crystal & symmetry & system & experiment & theory & remark & result \\
\hline
AuBr3Fr4 & #65 & - & - & HSE06 hybrid DFT & - & calculated widest gap near the Fermi level 3.614 eV; calculated gap between filled and empty levels 3.614 eV \\
O8Ta2Zn3 & #15 & - & band gap = 4.5 eV (powder, UV-Vis diffuse reflectance) & r2SCAN+rVV10 & - & calculated widest gap near the Fermi level 4.270 eV; calculated gap between filled and empty levels 4.270 eV \\
stannite Cu2CdSiTe4 & I-42m & Mn substituting for Cu, 1 in 8 & - & r2SCAN meta-GGA & doubtful: the moment doesn't fit the electron count, so bands are partly filled on this k-mesh & calculated widest gap near the Fermi level 0.591 eV; calculated gap between filled and empty levels 0.000 eV \\
orthorhombic perovskite CrO3Sc & - & neutral missing O atom (site 2 of 2), 40 atoms/cell & - & RS-DDH & not the ground state & calculated widest gap near the Fermi level 1.465 eV; calculated gap between filled and empty levels 1.465 eV; net spin moment of the cell 24 μB; largest spin moment on one atom 2.606 μB \\
Cr3InMg2S8 & #166 & Zn dopant on a Cr site, 1 in every 6 substituted & - & HSE06 hybrid DFT & not the ground state & calculated widest gap near the Fermi level 1.785 eV; net spin moment of the cell 14 μB; largest spin moment on one atom 2.998 μB \\
orthorhombic AsCu3S4 & - & Hg dopant on a Cu site (site 1 of 2), 1 in every 12 substituted & undoped AsCu3S4 (Pmn21): band gap = 1.24 eV & HSE06 hybrid DFT & doubtful & calculated widest gap near the Fermi level 0.737 eV \\
phenacite-type Ge3N4 & - & Sc dopant on a Ge site, 1 in every 12 substituted & - & DFT (PBEsol) & doubtful: the moment doesn't fit the electron count, so bands are partly filled on this k-mesh & calculated widest gap near the Fermi level 1.908 eV; calculated gap between filled and empty levels 0.000 eV \\
ordered CdS0.6Te0.4 & #8 & P dopant on a S site (site 2 of 3), 1 in every 9 substituted & CdS0.6Te0.4 (alloy): optical gap = 1.54 eV (film, direct allowed transition, Tauc plot) & r2SCAN meta-GGA & doubtful: the moment doesn't fit the electron count, so bands are partly filled on this k-mesh & calculated widest gap near the Fermi level 0.729 eV; calculated gap between filled and empty levels 0.000 eV \\
AlN6Sc4Y & #12 & neutral antisite Al on the Sc sublattice (site 2 of 2), 36 atoms/cell & - & DD-r2SCANH & doubtful: the cells may differ in a second way, such as a distortion that only some of them made, so their differences needn't come from the stated change & calculated widest gap near the Fermi level 1.509 eV; calculated gap between filled and empty levels 1.509 eV \\
tetragonal BaO3Ti & - & Sr dopant on a Ba site, 1 in every 8 substituted & undoped BaO3Ti (tetragonal, P4mm): band gap = 3.2 eV & DSH & - & calculated widest gap near the Fermi level 4.372 eV; calculated gap between filled and empty levels 4.372 eV \\
Mg3O7Zn4 & #12 & neutral missing Zn atom (site 1 of 2), 42 atoms/cell & - & DD-RSH-CAM & - & calculated widest gap near the Fermi level 3.385 eV; calculated gap between filled and empty levels 1.873 eV; net spin moment of the cell 2 μB; largest spin moment on one atom 0.694 μB \\
ordered CdS0.5Se0.5 & #115 & P dopant on a Se site, 1 in every 8 substituted & - & HSE06 hybrid DFT & doubtful: the cells may be in different spin or electronic states, so their differences needn't come from the stated change & calculated widest gap near the Fermi level 1.125 eV \\
Br2Cl4Cs2Te & #139 & - & - & MS-B86bl & - & calculated widest gap near the Fermi level 2.442 eV; calculated gap between filled and empty levels 2.442 eV \\
Ba2ZnO3 & C2/c & - & - & DD-r2SCANH & - & calculated widest gap near the Fermi level 5.509 eV; calculated gap between filled and empty levels 5.509 eV \\
CdPb3Se3Te & #160 & - & - & DD-RSH-CAM & - & calculated widest gap near the Fermi level 0.911 eV; calculated gap between filled and empty levels 0.911 eV \\
I2PdTe & - & S dopant on an I site (2-fold site) in a sheet, 12.5% S-doped & - & HSE06 hybrid DFT & - & calculated widest gap near the Fermi level 0.564 eV; calculated gap between filled and empty levels 0.000 eV \\
monoclinic InNbO4 & - & As dopant on a Nb site, 1 in every 4 substituted & - & vdW-DF3-opt2 & - & calculated widest gap near the Fermi level 2.558 eV; calculated gap between filled and empty levels 2.558 eV \\
CdTe & - & - & band gap = 1.44 eV & MS0 & - & calculated widest gap near the Fermi level 0.921 eV; calculated gap between filled and empty levels 0.921 eV \\
Ge3SbTe5Tl & #8 & Se dopant on a Te site (site 3 of 5), 1 in every 15 substituted & - & HSE06 hybrid DFT & - & calculated widest gap near the Fermi level 0.636 eV; calculated gap between filled and empty levels 0.636 eV \\
TaVO5 & Pnma & Ge substituting for O (site 3 of 4), 1 in 20 & - & DD-RSH-CAM & - & calculated widest gap near the Fermi level 2.517 eV; calculated gap between filled and empty levels 2.517 eV; net spin moment of the cell 2 μB \\
AgFeO8S2 & #12 & - & - & HSE06 hybrid DFT & not the ground state & calculated widest gap near the Fermi level 2.414 eV; calculated gap between filled and empty levels 2.414 eV; largest spin moment on one atom 4.215 μB \\
Mg2Cd3Te5 & Cm & neutral Te vacancy (site 2 of 5), 30-atom cell & Cd0.6Mg0.4Te (alloy, F-43m): band gap = 2.35 eV (film, 5 K) & evGW0@PBEsol & - & calculated widest gap near the Fermi level 2.453 eV; calculated gap between filled and empty levels 2.453 eV \\
Cd2Pb3S5 & #12 & neutral missing S atom (site 2 of 3), 30 atoms/cell & - & TPSSh & doubtful & calculated widest gap near the Fermi level 0.749 eV \\
Ag2BaTe2 & #62 & - & - & optB86b-vdW & - & calculated widest gap near the Fermi level 0.650 eV; calculated gap between filled and empty levels 0.650 eV \\